Simulation summary

DFT (r2SCAN) run on VMnO3F [Cmcm] finished: magnetic moment per atom = 0.83 Bohr magnetons per atom
DFT-PBE run on tetragonal spinel Mn3O4 (remark: not the ground state) finished: V/N = 11.7 Å³/atom; vs experiment: volume = 11.21 Å³/atom (diffraction)
DFT (LDA) run on Tl5CuSe8 [P-42m] finished: V/N = 27.6 Å³/atom
PBE0 run on body-centered tetragonal C finished: calculated bandgap = 4.47 eV; vs experiment: C (diamond): band gap = 5.5 eV (indirect, CVD diamond, EELS)
DFT-PBEsol run on alpha-cristobalite SiO2 [P41212] (remark: without LO-TO splitting) finished: highest-frequency Γ mode without LO–TO splitting = 1185 1/cm; vs experiment: highest zone-centre phonon = 1196 cm⁻¹ (powder, infrared spectroscopy)
PBE+D3(BJ) run on Cu2HgAgLa4Sb8 [I-42m] (remark: doubtful) finished: electronic DOS in a window of about ±0.4 eV centered on the Fermi energy = 0.196 states/eV per atom
PBE+D3(BJ) run on 3R-MoS2, -1% biaxial strain parallel to (0001) finished: V/N = 16.9 Å³/atom; vs experiment: unstrained MoS2 (R3m): volume = 17.68 Å³/atom (diffraction)
MACE-MPA-0 (machine-learned potential) run on ZnHgCdTe3 [P3m1] finished: G_VRH = 14.29 GPa, aggregate Young's modulus Y (VRH) = 37.97 GPa, elastic stiffness c11 = 60.06 GPa, elastic stiffness c12 = 27.29 GPa, elastic stiffness c13 = 22.50 GPa, elastic stiffness c33 = 67.50 GPa
DFT (r2SCAN) run on Cr3Pt [P63/mmc] finished: electronic DOS in a window of about ±0.2 eV centered on the Fermi energy = 0.998 states/eV per atom
SCAN run on LiB [P6_3/mmc], under +6.75% shear between [0001] and [1-100] finished: electronic DOS in a window of about ±0.2 eV centered on the Fermi energy = 0.134 states/eV per atom, strain-induced change in total energy = 1.200 meV/atom, shear stress = 0.512 GPa
DFT-PBE run on WMo2Si6 [C222] finished: V/N = 13.6 Å³/atom
HSE06@PBE run on ordered TlCl0.5I0.5, freestanding sheet, strained +1.5% along both in-plane axes finished: calculated bandgap = 2.95 eV
DFT-PBEsol run on VLiF4 [I4_1md], +1.2% biaxial strain parallel to (100) finished: V/N = 10.9 Å³/atom
DFT-PBE run on W4TaC5 [P-6m2] finished: V/N = 10.6 Å³/atom
DFT (r2SCAN) run on ordered Sn0.5Ge0.5 [I-4m2], at 6 GPa finished: V/N = 21.4 Å³/atom
DFT-PBE run on Ca2TiReO6 [Fm-3m] (remark: doubtful: it includes the strain energy of another functional's geometry) finished: heat of formation = -2.56 eV per atom
PET-OMAD-S (machine-learned potential) run on Mg4CuAs3 [P-6m2] finished: heat of formation = -0.23 eV per atom
DFT-PBEsol run on CsCrP2Se7 [C2], +1% uniaxial strain along [100] finished: highest spin moment of any atom = 3.286 μB
WC run on TaAlO4 [Cmmm], under +5.4% shear between [100] and [001] finished: strain-induced change in total energy = 10.90 meV/atom, shear stress = 6.256 GPa
DFT-PBEsol run on ordered Cd0.2Zn0.8S [R3m] finished: V/N = 20.3 Å³/atom
SevenNet-0 (machine-learned potential) run on Zn3BeS4 [P3m1] finished: G_VRH = 32.05 GPa, aggregate Young's modulus Y (VRH) = 83.79 GPa, elastic stiffness c11 = 115.2 GPa, elastic stiffness c12 = 54.70 GPa, elastic stiffness c13 = 43.95 GPa, elastic stiffness c33 = 137.4 GPa
DFT-PBEsol run on CoMnN [Pnma] (remark: doubtful) finished: heat of formation = -0.07 eV per atom
DFT (r2SCAN) run on HfZrO4 [P-4m2] finished: V/N = 11.2 Å³/atom
SevenNet-0 (machine-learned potential) run on VS2, sheet, +1.5% uniaxial strain in its plane, at right angles to a shortest lattice vector finished: strain-induced change in total energy = 1.143 meV/atom, uniaxial stress as force per unit width (positive for tension) = 0.825 N/m